First-principles data

crystal, symmetry, case, measured, method, remark, result
CuAg2GeTe4, I-42m, -, -, DFT (PBEsol), without LO-TO splitting, maximum zone-center phonon frequency (no LO-TO splitting) 205 cm⁻¹
Al2Cu2S2TeSe, P1, -, -, DFT (r2SCAN), -, theoretical density 4.426 g/cm3; average distance from each atom to its closest neighbor 2.338 Å; lattice constant a 5.553 Å; length of lattice vector b 5.559 Å; lattice parameter c 6.702 Å; average distance from Te to its 4 nearest neighbors 2.575 Å
L21 InCu2Ti, -, -, volume = 15.05 Å³/atom (diffraction), DFT (PBEsol), -, average volume per atom 14.6 Å3/atom
Al2CaSrSi2O8F2, C2, -1.5% biaxial strain in the (010) plane, -, DFT (PBEsol), -, average volume per atom 10.8 Å3/atom
PbSn2Au3, R32, -, -, PET-OMat-S (machine-learned potential), -, average volume per atom 24.7 Å3/atom
Sc3AlN4, I4/mmm, +1% biaxial strain in the (001) plane, -, mBEEF, -, calculated energy gap 0.94 eV
InHf4PC2, P-6m2, -, -, r2SCAN+SOC, -, average volume per atom 16.4 Å3/atom
TaAuO3, R-3c, -, -, DD-RSH-CAM, -, calculated minimum direct band gap 3.143 eV
Al3Ga3TeSe2S3, P31m, "+2% biaxial strain in the (0001) plane, other dimensions held", -, DSH+SOC, -, calculated minimum direct band gap 2.427 eV
LiBa2O2Br, R-3m, -, -, DFT (r2SCAN), without LO-TO splitting, maximum zone-center phonon frequency (no LO-TO splitting) 810 cm⁻¹
BaLa3Pd, Pm-3m, -, -, AM05, without LO-TO splitting, maximum zone-center phonon frequency (no LO-TO splitting) 150 cm⁻¹
GaInTe2I2, P1, -, -, PET-OMat-S+D3(BJ) (machine-learned potential), -, Γ-point frequency of the computational cell's topmost phonon branch 229.6 cm⁻¹; InTeI–GaTeI mixing energy (C2/m endmembers as reference) 8.822 meV per atom
In3BN2P2, P-4m2, +1.5% biaxial strain in the (001) plane, -, DFT (r2SCAN), -, "electronic density of states near the Fermi level (within about 0.2 eV) 0.080 states/eV per atom; energy difference ΔE with respect to the unstrained lattice 3.583 meV per atom; average in-plane normal stress (+ tensile, − compressive) 2.284 GPa"
cubic copper nitride, -, "+3% uniaxial strain along [111], other dimensions held", -, hybrid DFT (HSE06), -, softest optical mode frequency at q = 0 (negative if unstable) 99.77 cm⁻¹
NbAsP, C2/m, +1.2% shear strain between [001] and [010], -, DFT (PBEsol), without LO-TO splitting, maximum zone-center phonon frequency (no LO-TO splitting) 376 cm⁻¹
SnGeMoSiO6, R3, -, -, r2SCAN+rVV10, -, heat of formation -1.91 eV/atom